{"formula": "SeO2", "sg": "No. 135", "case": "under an applied pressure of 1.5 GPa", "lab value": "SeO2 (P42/mbc) at ambient pressure: volume 14.58 Å³/atom (139 K, diffraction)", "xc": "r²SCAN+D3(BJ)", "V/N [Å3/atom]": 13.9}
{"formula": "ZrSnPtS6", "sg": "No. 163", "xc": "rev-vdW-DF2", "V/N [Å3/atom]": 22.2}
{"formula": "CaPdP", "sg": "No. 194", "case": "(10-10) plane strained biaxially by -1%", "xc": "PET-OMat-S (machine-learned potential)", "V/N [Å3/atom]": 20.2}
{"formula": "CO2", "sg": "Pbcn", "lab value": "CO2 (Pa-3): volume 14.82 Å³/atom (150 K, diffraction)", "xc": "HSE06+D3", "remark": "doubtful: two programs disagree under rVV10", "V/N [Å3/atom]": 15.6}
{"formula": "NbTiIr6", "sg": "No. 187", "xc": "PBEsol", "V/N [Å3/atom]": 14.4}
{"formula": "CdAl4P4S", "sg": "R3m", "xc": "PBEsol", "V/N [Å3/atom]": 21.1}
{"formula": "CF4", "sg": "No. 36", "case": "under an applied pressure of 1 GPa", "lab value": "CF4 (C2/c) at ambient pressure: volume 13.28 Å³/atom (diffraction)", "xc": "rev-vdW-DF2", "V/N [Å3/atom]": 11.8}
{"formula": "GdNiPb2", "sg": "No. 129", "xc": "PET-OMat-S (machine-learned potential)", "V/N [Å3/atom]": 24.1}
{"formula": "WCo7", "sg": "No. 225", "case": "(001) plane strained biaxially by +2%", "xc": "PBEsol", "V/N [Å3/atom]": 11.0}
{"formula": "MgAu2SnS4", "sg": "No. 121", "xc": "PET-OMAD-S (machine-learned potential)", "V/N [Å3/atom]": 23.0}
{"formula": "Co5CuAl4", "sg": "No. 123", "case": "under an applied pressure of 10 GPa", "xc": "r²SCAN+rVV10", "V/N [Å3/atom]": 10.7}
{"formula": "Ta2MnPd9", "sg": "No. 139", "case": "[100] axis strained uniaxially by -1.2%", "xc": "r2SCAN", "remark": "not the ground state", "V/N [Å3/atom]": 15.0}
{"formula": "Mg2Sc3MnS8", "sg": "No. 166", "case": "under an applied pressure of 3 GPa", "xc": "PBEsol", "V/N [Å3/atom]": 19.8}
{"formula": "Ni2Cu2Sn3", "sg": "No. 38", "xc": "HSE06", "V/N [Å3/atom]": 17.0}
{"formula": "Ca2Cu3Ga", "sg": "No. 166", "xc": "HSE06", "V/N [Å3/atom]": 18.7}
{"formula": "KBe2BO3Cl2", "sg": "No. 155", "xc": "r2SCAN", "V/N [Å3/atom]": 16.4}